ZnSiN2 [R3m, No. 160], +1.5% biaxial strain parallel to (11-20) by PET-OMAD-S (machine-learned potential) => volume 10.7 Å³ per atom
SbAuPdSn [P3m1, No. 156] by r2SCAN => volume 21.8 Å³ per atom
Cs3Bi [Fm-3m, No. 225] by PBE+D3 => volume 53.1 Å³ per atom
LaPd2Ge2 [I4/mmm] by PBEsol => volume 19.0 Å³ per atom
clausthalite (PbSe) by PBE => volume 29.9 Å³ per atom [experiment: volume = 28.71 Å³/atom (diffraction)]
anatase TiO2, at a pressure of 3 GPa by PET-OMAD-S (machine-learned potential) => volume 11.1 Å³ per atom [experiment: TiO2 (I41/amd) at ambient pressure: volume = 11.17 Å³/atom (diffraction)]
Al2PAs [R-3m, No. 166] by vdW-DF => volume 18.6 Å³ per atom
Cr [Im-3m] by PBE => volume 11.6 Å³ per atom [experiment: volume = 11.99 Å³/atom (diffraction)]
alpha-MoB2 [P6/mmm], at 16 GPa by r2SCAN => volume 8.3 Å³ per atom [experiment: MoB2 (P6/mmm) at ambient pressure: volume = 8.14 Å³/atom (diffraction)]
ZrNi2Si2 [Fmmm, No. 69] by PBEsol => volume 13.4 Å³ per atom [experiment: ZrNi2Si2 (I4/mmm): volume = 13.61 Å³/atom (diffraction)]
NbMo [Pm-3m, No. 221], superlattice period 1 + 1 by PBE => volume 16.8 Å³ per atom
cubic BP, +2.4% biaxial strain parallel to (001) by PET-OMat-S (machine-learned potential) => volume 12.2 Å³ per atom [experiment: unstrained BP (F-43m): volume = 11.77 Å³/atom (diffraction)]